* TaAs in I41md, No. 109: WC (remark: doubtful: it includes the strain energy of another functional's geometry) ΔHf -0.58 eV/atom
* Co6ZrSnGe5 in P-6m2: PET-OMat-S (machine-learned potential) lowest zone-centre optic mode frequency (negative when imaginary) -107.0 cm^-1
* cubic perovskite CaHfO3: WC computed smallest direct gap 3.925 eV
* cubic Ag2O in Pn-3m, -1% biaxial strain in the (001) plane: SCAN mean atomic volume 17.6 Å^3/atom; vs expt.: unstrained Ag2O (Pn-3m): volume 17.50 Å³/atom (diffraction)